## ordered Ge$_{0.5}$SiSn$_{0.5}$C in P3m1, P atom occupying a Si lattice site (next to 4 C), sublattice concentration 1/8
PBEsol results
a-axis length: 3.513 Å
cell length c: 8.676 Å
⟨d$_{NN}$⟩ (dopant site, 4-fold coordination): 2.151 Å
ΔV/V (per-atom volumes): 1.857 %

## Hf2Sn2S5Se2Te in P1
PBE results
DOS near E$_F$ (about ±0.4 eV): 0.175 states/eV per atom
mixing energy relative to Sn$_4$S$_5$Se$_2$Te and Hf$_4$S$_5$Se$_2$Te in the Cm structure: 38.45 meV per atom

## ordered K$_{0.25}$Na$_{0.75}$InTe$_2$ in P422
r²SCAN results
density: 5.048 g/cm^3
mean nearest-neighbour (NN) spacing: 3.019 Å
a-axis length: 8.466 Å
cell length c: 7.290 Å
average distance from K to its 10 nearest neighbors: 3.641 Å
average distance from Na to its 10 nearest neighbors: 3.599 Å

## LaRu$_2$P$_2$ in I4/mmm
LDA results
remark: doubtful: it includes the strain energy of another functional's geometry
E$_f$: -1.1 eV atom⁻¹

## Zn$_2$Mn$_3$O$_8$ in P6$_3$mc
PBE results
remark: doubtful: it includes the strain energy of another functional's geometry
E$_f$: -1.6 eV atom⁻¹

## (11-20)-oriented ordered NiP$_{0.5}$As$_{0.5}$ surface in P-6m2, 5.2 Å thick
PBEsol results
surface energy: 1.1 J m⁻²

## (11-20)-oriented delafossite AuAlO$_2$ surface in R-3m, 5.8 Å thick
MACE-MPA-0 (machine-learned potential) results
surface energy: 1.1 J m⁻²

## ordered Hf$_{0.5}$Zr$_{0.5}$S$_2$, neutral S-site vacancy (next to 2 Hf and 1 Zr) in a sheet, 36-atom supercell, elemental reference states
PBE results
remark: doubtful: it includes the strain energy of another functional's geometry
E$_{form}$: 3.2 eV

## (11-20)-oriented Ge$_2$SbAuTe$_5$ surface in P3m1, 6.3 Å thick
LDA results
remark: doubtful
DOS near E$_F$ (about ±0.2 eV): 0.253 states/eV per atom

## (100)-oriented WTiSi$_2$ surface in Imm2, 9.3 Å thick
MACE-MPA-0 (machine-learned potential) results
surface energy: 2.1 J m⁻²

## Pt8GeSi7 in Pm, As substituting for Si (site 1 of 5), 14.3% As
PBEsol results
DOS near E$_F$ (about ±0.4 eV): 0.290 states/eV per atom

## ordered Ta$_{0.5}$Nb$_{0.5}$Te$_4$ in P422
r²SCAN results
remark: doubtful: the cell and its end members may not have kept one structure
mixing energy relative to NbTe$_4$ and TaTe$_4$ in the P4/mcc structure: -0.862 meV per atom

## WP (tungsten phosphide), film with its surfaces parallel to the (100) planes, approx. thickness 11 Å, Sb instead of the outermost P
LDA results
E$_{vac}$ − E$_F$: 4.9 eV

## WMoS4 in R3m, P substituting for S (site 3 of 4), under +1% of biaxial strain in the (0001) plane, 1 in 16
PBE+D3(BJ) results
a-axis length: 3.185 Å
cell length c: 35.16 Å
⟨d$_{NN}$⟩ (dopant site, 3-fold coordination): 2.423 Å
ΔV/V (per-atom volumes): -2.033 %

## Sr2CuO3 in Immm, (001) surface, 12.5 Å film
PBEsol results
surface energy: 0.7 J m⁻²

## WSeTe in P-6m2, As atom occupying a Se lattice site, sublattice concentration 1/8
PBE results
remark: doubtful: it includes the strain energy of another functional's geometry
substitution energy: 1.3 eV

## (100)-oriented Al$_3$PAs$_2$ surface in I-4m2, 3.9 Å thick
HSE06@PBE results
theoretical energy gap: 2.7 eV

## WSTe in P3m1, As atom occupying a Te lattice site (site 1 of 4), sublattice concentration 1/12
PBE results
remark: doubtful: it includes the strain energy of another functional's geometry
substitution energy: 0.1 eV

## wurtzite copper(I) chloride in P6$_3$mc
MACE-MPA-0+D3(BJ) (machine-learned potential) results
volume per atom: 19 A^3/atom
experiment: volume = 21.25 Å³/atom (diffraction)

## HfGeO4 in I41/a, neutral O vacancy, 24-atom cell, from the pure elements
SevenNet-l3i5 (machine-learned potential) results
E$_{form}$: 3.9 eV

## willemite-II silicon nitride, neutral Si-site vacancy, 28-atom cell, N-rich growth conditions
PBEsol results
E$_{form}$: 8.1 eV

## (11-20)-oriented ordered InAs$_{0.5}$P$_{0.5}$ surface in P3m1, 8.4 Å thick
r2SCAN+rVV10 results
electron affinity χ: 3.9 eV

## HfSSe in P2/m
PBEsol results
theoretical lowest direct band-gap energy E$_{dir}$: 0.569 eV

## Mg3CdO4 in P3m1
HSE06 results
theoretical energy gap: 2.7 eV